Task: estimate the a search for hops corrected in HSE06 (with a learned potential, which alone relaxed some or all structures) result for In3AlO6 (R-3, #148).
Answer: migration barrier for interstitial Cu along the easiest path, by HSE06 0.738 eV

Q: What does r2SCAN give for L12 LuPt3 (Pm-3m, #221)?
A: The volume is 16.6 Å³ per atom.
Experimentally, it has a volume of 16.33 Å³/atom (diffraction).

Q: What does the study of a defect (r2SCAN+rVV10, against HSE06's band edges) give for C on As's site in Sr3AlAs3 (Cmce)?
A: The defect's formation energy in mid-gap, under the growth that favours it is 1.80 eV.

Q: What does r2SCAN give for the Hf3Zr2N4(31-2) surface (C2/m, #12)?
A: The surface energy is 1.63 J/m².

Task: estimate the r2SCAN result for NaLiBi2 (P4/mmm, #123).
Answer: formation energy -0.38 eV per atom

Task: estimate the r2SCAN result for Y5Ti3N8 (R-3m, #166).
Answer: formation energy -1.81 eV per atom

Task: estimate the r2SCAN+rVV10 result for Li14MgAu (Amm2, #38).
Answer: density 1.73 g/cm³, energy above competing phases 25 meV/atom, cohesive energy 1.85 eV/atom and states at Fermi level 0.39 per eV per atom

Task: estimate the band alignment in G0W0 (on r2SCAN's bands) result for the (010) surface of BaPbSi2O6 (Cmcm).
Answer: ionisation energy by G0W0 at the most stable face 6.21 eV and electron affinity by G0W0 at the most stable face -0.14 eV

Q: What does r2SCAN+rVV10 give for TbBi3S6 (P2_1/m, #11) (remark: 4f moments left out)?
A: The net magnetic moment is 0.00 μB per atom.

Task: estimate the r2SCAN+D4 result for ZrNbTe4 (C2/m, #12).
Answer: volume 29.2 Å³ per atom

Task: estimate the r2SCAN result for Al8Si (I4/mmm, #139).
Answer: bulk modulus 93 GPa

Q: What does r2SCAN give for Lu12Ta3TcO28 (C2, #5)?
A: The shear modulus is 89 GPa and the Young's modulus is 226 GPa.

Task: estimate the r2SCAN result for NaLuO2 (R-3m).
Answer: elongation of the equilibrium shape 1, flatness of the equilibrium shape 1.14, share of the equilibrium shape on its main form of face 84.8 %, mean surface energy of the equilibrium shape 0.90 J/m² and sphericity of the equilibrium shape 0.84

Q: What does r2SCAN give for AlAsO4 (P3_121, #152)?
A: The volume is 13.8 Å³ per atom.
Experiment gives it a volume of 13.66 Å³/atom (diffraction).

Q: What does RPBE give for the Y2Ru5Ga9(103) surface (I4/mmm, #139)?
A: The adsorption energy of CO by RPBE is -2.01 eV.

Task: estimate the HSE06 result for MgNb2O6 (P-421m).
Answer: calculated least direct gap 4.18 eV, density 4.93 g/cm³ and energy above competing phases 38 meV/atom
In the lab, MgNb2O6 (Pbcn) shows an optical gap of 4.2 eV (single crystal, 15 K, optical absorption edge). In the lab, MgNb2O6 (magnocolumbite, Pbcn) shows a density of 4.99 g/cm³.

Q: What does r2SCAN give for AgCuCdSiSe4 (Pc)?
A: The density is 5.45 g/cm³, the energy above competing phases is 5 meV/atom and the cohesive energy is 3.29 eV/atom.

Task: estimate the r2SCAN result for Sc8WIn23 (P4/mmm).
Answer: formation energy -0.34 eV per atom

Q: What does r2SCAN give for the CaGd2O4(001) surface (Pnma, #62)?
A: The ionization potential is 5.86 eV.

Task: estimate the r2SCAN result for Rb2Pd(BrO3)6 (R-3, #148).
Answer: volume 16.0 Å³ per atom

Task: estimate the r2SCAN result for the Bi12In3WO28(11-1) surface (P1, #1) (remark: may be polar).
Answer: surface energy 0.59 J/m²

Task: estimate the r2SCAN result for Pb7CuSn24Te32 (R3m).
Answer: bulk modulus 30 GPa

Task: estimate the r2SCAN result for L10 VPt.
Answer: net magnetic moment 0.00 μB per atom

Task: estimate the r2SCAN result for the (120) surface of MnTe2 (Pnnm).
Answer: adsorption energy of H by r2SCAN 0.49 eV, adsorption energy of N by r2SCAN 2.14 eV and adsorption energy of H less that of N by r2SCAN -1.644 eV